As measured, TlS (I4/mcm) has a formation enthalpy of -52.72 kJ/mol (298 K). We ran BEEF-vdW on tetragonal TlS (space group No. 140) and found that its formation energy is -0.23 eV per atom.

We ran PBEsol on the neodymium telluride NdTe$_2$ (space group No. 129) and found that its formation energy is -1.29 eV per atom.

In experiments on NiNb2O6 (Pbcn), a = 14.022, b = 5.675, c = 5.015 Å (diffraction, on the paper's own axes). We ran r2SCAN on NiNb2O6 (space group Pbcn) and found that its lattice constant a is 14.038 Å, its lattice constant b is 5.686 Å and its lattice constant c is 5.014 Å.

When Mn5Si3 (P63/mcm) is measured, a = 6.912, c = 4.812 Å. When D8₈ Mn$_5$Si$_3$ is calculated with OFR2, the lattice constant a is 6.845 Å and the lattice constant c is 4.740 Å.

We ran B3LYP on Fe2P-type Pt$_2$Ge and found that its volume is 16.3 Å³ per atom.

We ran HSE06 on monoclinic MoO$_2$ (space group No. 14) and found that its spin moment of Mo is 0.52 μB.

We ran rev-vdW-DF2 on Cs2ZnGe3S8 (space group P21/c) (remark: it relaxed far from the starting structure) and found that its lattice constant a is 7.279 Å, its lattice constant b is 17.046 Å, its lattice constant c is 14.992 Å and its cell angle β is 124.78 degrees.

Experiment gives ZrCo2 (Fd-3m) a volume of 13.89 Å³/atom (diffraction). We ran optB86b-vdW on C15 ZrCo$_2$ (space group No. 227) and found that its volume is 13.4 Å³ per atom.

Experimentally, Dy2O3 (Ia-3) has a formation enthalpy of -1863 kJ/mol (C-type, 298.15 K). We ran SCAN on the dysprosium oxide Dy$_2$O$_3$ (space group No. 206) and found that its formation energy is -3.91 eV per atom.

As measured, KF (Fm-3m) has a static permittivity of 5.5 (table mostly at 300 K). When KF (space group Fm-3m) is calculated with revPBE+D3, the static dielectric constant is 6.1.

Measurements on Zn3P2 (P42/nmc) find a volume of 18.59 Å³/atom (diffraction). We ran optB88-vdW on alpha-Zn3P2 (space group P42/nmc) and found that its volume is 18.9 Å³ per atom.

Experimentally, MnB2 (P6/mmm) has an ordered moment of 2.6 μB (powder, for Mn, neutron diffraction). When AlB2-type MnB$_2$ (space group No. 191) is calculated with rev-vdW-DF2, the spin moment of Mn is 2.18 μB.

When scheelite LiGdF$_4$ is calculated with HSE06+D3, the elastic constant C33 is 164 GPa, the elastic constant C44 is 39.4 GPa and the elastic constant C66 is 26.6 GPa.

In the lab, SrBi2O6 (P-31m) shows a = 5.541, c = 5.34 Å (diffraction). We ran PBE0 on the strontium bismuth oxide SrBi$_2$O$_6$ (space group No. 162) and found that its lattice constant a is 5.540 Å and its lattice constant c is 5.391 Å.

Experimentally, CaS (Fm-3m) has a cohesive energy of 222 kcal/mol, or 4.81 eV per atom. When rock-salt CaS (space group Fm-3m) is calculated with r2SCAN+rVV10, the cohesive energy is 5.13 eV per atom.

Measurements on BeSe (F-43m) find a band gap of 4.2 eV. When zinc-blende BeSe (space group F-43m) (on the r2SCAN structure) is calculated with G0W0 and the Wannier-Mott model, for the lowest exciton, which may be dark or indirect (remark: estimated for the indirect exciton, with the direct one at 5.99 eV, and with the binding by the Wannier–Mott model), the calculated optical gap is 4.21 eV.

Experiment gives MnAs (P63/mmc) a saturation moment per atom of 1.7 μB (NiAs type). When NiAs-type MnAs is calculated with AM05 (remark: in its own antiferromagnetic order), the net magnetic moment is 0.00 μB per atom.

We ran PBEsol on the W-Al compound WAl$_4$ (space group No. 8) and found that its volume is 15.8 Å³ per atom.

Measurements on Er (P63/mmc) find a C33 of 85.5 GPa (hcp, single crystal, 298 K, adiabatic) and a C44 of 27.4 GPa (single crystal). When hcp Er is calculated with BLYP, the elastic constant C33 is 83.1 GPa, the elastic constant C44 is 26.4 GPa and the elastic constant C66 is 26.9 GPa.

In the lab, MnPSe3 (R-3) shows a = 6.394, c = 20.019 Å (100 K). We ran optB86b-vdW on MnPSe$_3$ (space group No. 148) and found that its lattice constant a is 6.344 Å and its lattice constant c is 19.790 Å.

Measurements on VSi2 (P6422) find a formation enthalpy of -125.6 kJ/mol (hexagonal). When C40 VSi$_2$ is calculated with r2SCAN, the formation energy is -0.46 eV per atom.

In the lab, Mn2VAl (Fm-3m) shows a saturation moment per atom of 0.455 μB (L2_1). When L21 Mn$_2$VAl is calculated with vdW-DF3-opt2, the net magnetic moment is 0.49 μB per atom.

Measurements on ZnTe (F-43m) find a shear modulus of 23.5 GPa, a Young's modulus of 64 GPa (zincblende, isotropic polycrystal average), a Poisson's ratio of 0.31, a C11 of 71.3 GPa (cubic) and a C12 of 40.78 GPa (cubic, single crystal, 298 K, constant E). We ran optB86b-vdW on the zinc telluride ZnTe and found that its isotropic shear modulus is 22.3 GPa, its isotropic Young's modulus is 57.7 GPa, its isotropic Poisson's ratio is 0.293, its elastic constant C11 is 65.6 GPa, its elastic constant C12 is 36.9 GPa and its elastic constant C13 is 36.9 GPa.

In experiments on CuInS2 (I-42d), the volume is 21.22 Å³/atom (diffraction). When chalcopyrite CuInS$_2$ is calculated with PBE, the volume is 21.9 Å³ per atom.